Simulation summary

| crystal | symmetry | method | remark | result | experiment |
|---|---|---|---|---|---|
| HoIr | Pm-3m | r2SCAN | in its own antiferromagnetic order; 4f moments left out | total magnetic moment per atom 0.00 μ_B/atom | - |
| InCl3 (indium trichloride) | C2/m | RPBE | - | calculated electronic band gap 3.48 eV | - |
| B2 NiAl | Pm-3m | r2SCAN | - | lattice constant a 2.868 angstrom | a = 2.881 Å (B2) |
| EuPO4 | P21/c | BEEF-vdW | - | Eu spin moment 6.21 μ_B | - |
| Tl4Ta2S11 | P-1 | r2SCAN | - | lattice constant a 7.974 angstrom; cell length b 9.015 angstrom; unit-cell parameter c 13.343 angstrom; interaxial angle alpha 72.25 deg; β 89.06 deg; γ 85.27 deg | - |
| Al (aluminium) | - | r²SCAN, Reuss's bound at 300 K | - | bulk modulus B 86 GPa | bulk modulus = 75 GPa (adiabatic) |
| rock-salt TiN | Fm-3m | MS2 | - | stiffness matrix element C33 639 GPa; stiffness matrix element C44 173 GPa; stiffness matrix element C66 173 GPa | C44 = 163 GPa (cubic) |
| CuCrO2 (copper(I) chromite) | R-3m | PBEsol | the highest of several in any direction | ωLO(q → 0) 728 cm-1 | - |
| BaMn2As2 (barium manganese arsenide) | I4/mmm | PBEsol | in its own antiferromagnetic order | total magnetic moment per atom 0.00 μ_B/atom | - |
| RhAs3 (rhodium triarsenide) | Im-3 | RPBE | - | E_form -0.36 eV/atom | - |
| double perovskite Ba2CoWO6 | - | PBE+U | - | E_form -2.54 eV/atom | - |
| B2 RuGa | - | PBE0 | - | lattice constant a 2.994 angstrom | a = 3.01 Å (CsCl type) |
| rutile nickel difluoride | P4_2/mnm | r²SCAN+D3 | - | E_form -2.24 eV/atom | formation enthalpy = -651.5 kJ/mol, or -2.251 eV/atom (298 K) |
| chromium germanium carbide MAX phase | - | BLYP | - | lattice constant a 3.013 angstrom; unit-cell parameter c 12.088 angstrom | a = 2.95 Å (powder, X-ray diffraction) |
| LaNiC2 (lanthanum nickel dicarbide) | Amm2 | HSE06 | - | T_Debye 498 K | Debye temperature = 450 K (orthorhombic Amm2, ceramic, calorimetric, specific heat) |
| baddeleyite (zirconium oxide) | - | MS2 | - | lattice constant a 5.145 angstrom; cell length b 5.228 angstrom; unit-cell parameter c 5.319 angstrom; β 99.44 deg | a = 5.145, b = 5.208 Å (monoclinic (baddeleyite), on the paper's own axes) |
| rock-salt baria | - | B3LYP | - | static dielectric constant 58.7 | static permittivity = 34 (rocksalt) |
| hambergite (Be2(BO3)(OH)) | - | PBEsol | - | E_form -2.42 eV/atom | - |
| CsDyCdSe3 | Cmcm | BEEF-vdW | - | E_form -1.39 eV/atom | - |
| NbS2Cl2 | C2/m | vdW-DF2 | - | calculated direct gap Eg^dir 1.35 eV | - |
| YbCd6 | I23 | r2SCAN | - | cohesive energy 1.43 eV/atom | - |
| half-Heusler titanium nickel stannide | - | PBEsol | - | lattice constant a 5.870 angstrom | a = 5.941 Å (diffraction) |
| YAB (yttrium aluminium borate) | R32 | RPBE | - | vL 8.91 km s⁻¹; vT 4.79 km s⁻¹; T_Debye 743 K | Debye temperature = 820 K (calorimetric, approximate, from specific heat at 1.5-25 K) |
| HgSb4S8 | C2/c | OFR2 | - | E_form -0.26 eV/atom | - |